First-principles data

Task: estimate the r²SCAN+U+rVV10 result for Fe2HBr6 in P-1.
Answer: distance to the convex hull 88 meV atom⁻¹ and mass per unit volume 3.83 g/cm3

Task: estimate the r²SCAN result for Ti3Ge in I-4.
Answer: elastic constant C11 209 GPa, elastic constant C12 108 GPa, elastic constant C13 68.3 GPa, elastic constant C33 234 GPa, elastic constant C44 63.4 GPa and elastic constant C66 67.6 GPa

Task: estimate the r²SCAN+U+rVV10 result for Rb2VIBr5 in Imm2.
Answer: hole effective mass along c 0.69 m₀, mh* along b 1.7 m₀ and hole effective mass along the a axis 1.9 m₀

Task: estimate the r²SCAN result for filled skutterudite Fe₄YbSb₁₂.
Answer: volume per atom 23 Å^3/atom

Task: estimate the r²SCAN shifted to the HSE06 gap result for tetragonal MgNaP in #129.
Answer: static refractive index n(0) 2.53, high-frequency relative permittivity 6.38, 589 nm refractive index 2.80, Δn(λ → ∞) 0.055, optical anisotropy Δn (589 nm) 0.096 and direct absorption edge (α = 1 μm⁻¹) 2.43 eV

Task: estimate the r²SCAN+rVV10 result for monoclinic C₅H₁₂ClNO₂ in #4.
Answer: volume per atom 9 Å^3/atom
In experiments on C5H12ClNO2 (P21), the volume is 9.50 Å³/atom (diffraction).

Task: estimate the r²SCAN+U result for MgVO3 in Pnma.
Answer: absolute value of the nuclear quadrupole coupling constant of vanadium 4.06 MHz and frequency of the uppermost V NQR line 0.797 MHz

Task: estimate the r²SCAN result for tetragonal AuTaTi in #129.
Answer: intensity reflection coefficient at 450 nm 54 %, intensity reflection coefficient at 550 nm 56 %, intensity reflection coefficient at 633 nm 55 % and intensity reflection coefficient at 650 nm 54 %